Calculated properties

Y4Bi2N in I4/mmm
functional: r2SCAN+rVV10
net magnetic moment: 0.21 μB/atom

Fe3Co in Pmma
functional: r²SCAN
net magnetic moment: 2.46 μB/atom
lab value: Fe0.75Co0.25 (alloy, Im-3m): saturation moment per atom 2.45 μB (magnetization)

Y6RuIn3 in P21/m
functional: r²SCAN
net magnetic moment: 0.00 μB/atom

Na3Zn2PtO6 in C2/m
functional: r²SCAN
net magnetic moment: 0.08 μB/atom

Ce3Si2 in P4/mbm
functional: r²SCAN
net magnetic moment: 0.21 μB/atom

La2NiBeI in P-6m2
functional: r2SCAN+rVV10
net magnetic moment: 0.02 μB/atom

KIn2CrCl6 in P2_1/c
functional: r2SCAN+U+rVV10
net magnetic moment: 0.30 μB/atom

CaMnOS in Pnma
functional: r²SCAN
net magnetic moment: 0.00 μB/atom

Na3CoCr3S8 in R-3m
functional: r²SCAN
net magnetic moment: 0.53 μB/atom

GaCrWO6 in P4_2nm
functional: r2SCAN+U
net magnetic moment: 0.00 μB/atom

CaFe2Ge2 in C2/m
functional: r²SCAN
net magnetic moment: 0.00 μB/atom

Rb2AgAmBr6 in C2/m
functional: r2SCAN+rVV10
net magnetic moment: 0.60 μB/atom